| Compound | Space group | System | Method | Remark | Result | observed |
|---|---|---|---|---|---|---|
| trigonal C2Si | P3m1 | -3.6% equibiaxial strain in (0001), other strain components zero | non-SCC DFTB (tight binding) | - | total energy per atom referenced to zero strain 54.22 meV atom⁻¹; average in-plane stress (tensile positive) -28.56 GPa | - |
| monoclinic RbO3Cl | P2_1/m | - | GGA-PBEsol | - | static dielectric constant κ 4.8 | - |
| rutile GeO2 | P42/mnm | +1% biaxial strain in the (001) plane | rigid-ion Morse (force field) | - | V/N 9.5 Å^3/atom | unstrained GeO2 (P42/mnm): volume = 9.20 Å³/atom (diffraction) |
| orthorhombic GaScN2 | Imma | - | PET-OMAD-S (machine-learned potential) | - | formation energy from the elements -1.09 eV/atom | - |
| trigonal GaCuS2 | P3m1 | +1% equibiaxial strain in (0001) | GGA-PBE | - | electronic density of states near the Fermi level (within about 0.2 eV) 0.125 states/eV per atom | - |
| rhombohedral La2CCl | R-3m | - | GGA-PBE | - | electronic density of states near the Fermi level (within about 0.2 eV) 0.394 states/eV per atom; mean Fermi speed 4.881 10⁵ m/s | - |
| monoclinic SnGeSeTe | Pm | +1.6% uniaxial deformation along [010] | GW (G0W0@PBE) | - | calculated band-gap energy 0.51 eV | - |
| tetragonal CdBaPF | P4/nmm | +4.5% equibiaxial strain in (001), other strain components zero | GGA-PBE | - | calculated band-gap energy 0.88 eV | - |
| Cu3Al5 | Pm | -2.4% biaxial strain in the (001) plane | EAM (force field) | - | V/N 13.0 Å^3/atom | - |
| WMoAl10 | P312 | -0.5% uniaxial strain along [11-20] | PET-OMAD-S (machine-learned potential) | - | total energy per atom referenced to zero strain 0.250 meV atom⁻¹; uniaxial tensile stress (negative in compression) -1.064 GPa | - |
| CeFeCoGe2 | I-4m2 | +1% biaxial strain in the (001) plane | GGA-PBEsol | - | V/N 16.0 Å^3/atom | - |
| cubic Pd6FeMn | Fm-3m | - | PET-OMat-S (machine-learned potential) | - | min. optical phonon freq. at Γ (imag. as negative) 59.91 1/cm | - |
| monoclinic Cr5Te8 | C2/m | +2% equibiaxial strain in (001) | MACE-MPA-0 (machine-learned potential) | doubtful: it relaxed to a cell whose proportions differ from the given one's by over 8% | total energy per atom referenced to zero strain 4.753 meV atom⁻¹; average in-plane stress (tensile positive) 1.425 GPa | - |
| Sc4YN5 | I4/mmm | - | PET-OMAD-S (machine-learned potential) | - | V/N 11.8 Å^3/atom | - |
| monoclinic ScNaO2 | C2/m | same cell size and shape as NaVO2 | GGA-PBEsol | - | calculated band-gap energy 3.49 eV | - |
| monoclinic NbLaO4 | P2_1/c | - | SevenNet-0 (machine-learned potential) | - | V/N 14.6 Å^3/atom | NbLaO4 (C2/c): volume = 13.85 Å³/atom (diffraction) |
| cubic ZrLu3S4 | Pm-3m | - | PET-OMAD-S (machine-learned potential) | - | V/N 18.5 Å^3/atom | - |
| monoclinic VNb3TaN5 | Cm | -2.4% equibiaxial strain in (001) | GGA-PBEsol | - | electronic density of states near the Fermi level (within about 0.2 eV) 0.133 states/eV per atom; total energy per atom referenced to zero strain 28.67 meV atom⁻¹; average in-plane stress (tensile positive) -19.28 GPa | - |
| Cd2AsI | P-6m2 | at 0.5 GPa | r2SCAN meta-GGA | - | lattice constant a 4.150 Å; lattice constant c 7.277 Å; mass per unit volume 6.527 g/cm3; mean nearest-neighbour (NN) spacing 2.911 Å; shortest center-to-vertex distance in the I coordination polyhedron 3.249 Å; distance from iodine to the furthest atom in its first coordination sphere 3.249 Å | - |
| tetragonal CuGe2 | I4/mcm | initial symmetry I4/mcm | GGA-PBEsol | - | electronic density of states near the Fermi level (within about 0.2 eV) 0.369 states/eV per atom; total energy with respect to the Fmmm structure 2.47 meV atom⁻¹ | - |
| Ge7Si | Cmm2 | - | HSE03 | - | calculated min. direct gap 0.433 eV | - |
| tetragonal MnSr2SbO6 | I4/mmm | - | PBE+U | - | formation energy from the elements -2.57 eV/atom | - |
| trigonal AlYBN3 | P3m1 | - | GGA-PBE | - | calculated band-gap energy 1.56 eV | - |
| tetragonal AgTi2 | I4/mmm | at 3 gigapascals | DFT-LDA | - | V/N 15.7 Å^3/atom | - |
| Ti2NiAl5 | P2 | at 4 GPa | GGA-PBEsol | - | distance from titanium to the furthest atom in its first coordination sphere 2.849 Å; volume strain εV -3.285 % | - |
| trigonal Mo2Se3Te | P3m1 | under uniaxial strain of +1.5% in the [0001] direction, other dimensions fixed | PBE+D3(BJ) | - | min. optical phonon freq. at Γ (imag. as negative) 28.05 1/cm | - |
| valentinite (Sb2O3) | - | +4.5% equibiaxial strain in (001), other strain components zero | HSE06@PBE | - | calculated band-gap energy 3.23 eV | unstrained Sb2O3 (orthorhombic, Pccn): optical gap = 3.3 eV |
| TaWTi2N4 | P3m1 | +2.4% uniaxial strain along [0001], other dimensions held | GGA-PBEsol | - | electronic density of states near the Fermi level (within about 0.4 eV) 0.409 states/eV per atom; total energy per atom referenced to zero strain 11.99 meV atom⁻¹; uniaxial tensile stress (negative in compression) 16.53 GPa | - |
| orthorhombic AgPdPtCo | Pmmm | - | GGA-PBE | - | formation energy from the elements 0.13 eV/atom | - |
| monoclinic PdSb2 | C2/c | -2.4% equibiaxial strain in (001) | GGA-PBEsol | - | total energy per atom referenced to zero strain 9.829 meV atom⁻¹; average in-plane stress (tensile positive) -2.682 GPa | - |
| monoclinic MoTe2 | P2_1/m | - | DFT-LDA | - | electronic density of states near the Fermi level (within about 0.4 eV) 0.379 states/eV per atom | - |
| monoclinic Pb4SSeTe2 | C2/m | -1.5% uniaxial deformation along [100] | DFT-LDA | - | distance from sulfur to the furthest atom in its first coordination sphere 2.959 Å; avg. transverse strain εT 0.530 % | - |